Calculated properties

crystal  space group  system  functional  remark  result  measured
monoclinic Co6Ge5Mn6W  Cm, #8  close pair  BEEF-vdW  doubtful: it includes the strain energy of another functional's geometry  interaction energy of the pair (negative for attraction) -0.719 eV  -
monoclinic AlGaO3  Cm, #8  N substituting for O (site 1 of 9), 1 in 27  HISS  -  calculated widest gap near the Fermi level 4.609 eV; calculated gap between filled and empty levels 4.609 eV; net spin moment of the cell 1 μB; largest spin moment on one atom 0.680 μB  AlGaO3 (alloy, R-3c): band gap 6.45 eV (film, XPS energy-loss onset)
tetragonal GaIn3P4  I-42m, #121  -  HSE  -  calculated smallest direct gap 1.607 eV  In0.75Ga0.25P (P63mc): band gap 1.6 eV (nanostructure, 10 K, photoluminescence assigned to band-to-band emission)
rhombohedral P3SeTe4Y8  R-3m, #166  Lu substituting for Y (next to 3 P and 3 Te), 1 in 16  HISS  -  density of states within about 0.4 eV of the Fermi level 0.302 states/eV per atom  -
CaY3  P63/mmc  -  HSE  doubtful: it includes the strain energy of another functional's geometry  formation energy 0.14 eV/atom  -
tetragonal As2HfMnO8  I-4m2, #119  -  M05-2X  not the ground state  calculated widest gap near the Fermi level 7.736 eV; calculated gap between filled and empty levels 7.736 eV; largest spin moment on one atom 4.620 μB  -
tetragonal Cu8P  I4/mmm, #139  neutral Cu vacancy (next to 11 Cu and 1 P), 27-atom cell  BEEF-vdW  -  density of states within about 0.4 eV of the Fermi level 0.320 states/eV per atom  -
orthorhombic NaP2S6Sc  Fdd2, #43  Hf substituting for Sc, 1 in 4  MACE-MPA-0 (machine-learned potential)  -  substitution energy 0.37 eV  -